r2SCAN gives a neutral Pd-on-Sn antisite (Pd$_{Sn}$) in Pd$_8$AuSn$_2$ (Immm, No. 71) (33-site supercell, all Δμ = 0 relative to the elemental phases) a ΔE$_f$ of 2.48 eV.
PBEsol gives B2 ScRu (Pm-3m) an electronic density of states near the Fermi level (within about 0.4 eV) of 0.915 states/eV per atom.
PET-MAD-S 1.6 (machine-learned potential) gives LaHfRh$_2$ (P4/mmm, No. 123) a second-order elastic constant C$_{44}$ of 15.46 GPa, a Poisson's ratio from the Hill-averaged bulk and shear moduli of 0.405, a polycrystalline longitudinal elastic wave velocity v$_l$ of 3.849 km s⁻¹, a v$_t$ (polycrystal) of 1.539 km s⁻¹ and a Debye temperature Θ$_D$ from the average sound velocity of 192.5 K.
r2SCAN gives Sn substituting for As in CuCoAs (P4/nmm) (1 in 8) a substitutional energy of 0.89 eV.
r2SCAN gives a neutral Nb-on-Ta antisite (Nb$_{Ta}$) (site 1 of 3) in Ta$_5$NbMo$_6$ (Immm, No. 71) (simulation box of 24 atoms) an electronic density of states near the Fermi level (within about 0.4 eV) of 0.731 states/eV per atom.
PET-OMat-S (machine-learned potential) predicts that MgNiSi (P4/nmm, No. 129) has an E$_f$ of -0.39 eV per atom.
r2SCAN predicts that the Li$_2$CdGe(110) surface (Fm-3m, No. 225) (d$_{slab}$ = 9.0 Å) has an average nearest-neighbor distance of 2.778 angstrom, a height difference between the highest and lowest nuclei in the film of 7.691 angstrom and a minimum nearest-neighbour distance of 2.736 angstrom.
HSE06 gives the Na$_6$AsBi(11-20) surface (P-6m2, No. 187) (d$_{slab}$ = 7.9 Å) an ionisation energy of 3.68 eV.
HSE06 predicts that the (0001) surface of CoAl3 (P63/mmc) (15.0 Å film) has a work function φ of 3.53 eV.
HSE06 predicts that the Ba$_3$Ag$_4$Sn$_2$(010) surface (C2/m, No. 12) (d$_{slab}$ = 9.6 Å) has a calculated energy gap of 0.00 eV.
PBEsol+SOC gives TlCrOsO$_6$ (P312, No. 149) (remark: doubtful: the moment doesn't fit the electron count, so bands are partly filled on this k-mesh) a max. atomic spin moment m$_s$ of 1.816 μB and a maximum absolute m$_{orb}$ over all atomic sites of 0.065 μB.
PET-OMat-S (machine-learned potential) gives rock-salt columbium carbide a cell volume per atom of 11.4 Å³/atom. When it is measured, the volume is 11.16 Å³/atom (diffraction).
PBEsol predicts that the Ag$_3$Sn$_4$(001) surface (C2/m, No. 12) (d$_{slab}$ = 5.5 Å) has an electronic density of states near the Fermi level (within about 0.2 eV) of 0.505 states/eV per atom.
PET-OMat-S (machine-learned potential) predicts that CsKTe (P4/nmm) has a VRH shear modulus G of 5.27 GPa, an E$_{Hill}$ of 13.71 GPa, a second-order elastic constant C$_{11}$ of 19.21 GPa, a second-order elastic constant C$_{12}$ of 4.79 GPa, a second-order elastic constant C$_{13}$ of 9.14 GPa and a second-order elastic constant C$_{33}$ of 19.82 GPa.
HSE06 gives CdHg3STe3 (Amm2) an E$_f$ of -0.34 eV per atom.
r2SCAN predicts that a neutral Pd vacancy (V$_{Pd}$) in Mg$_4$Pt$_2$PdAg (R-3m, No. 166) (simulation box of 32 atoms) has an electronic density of states near the Fermi level (within about 0.4 eV) of 0.314 states/eV per atom.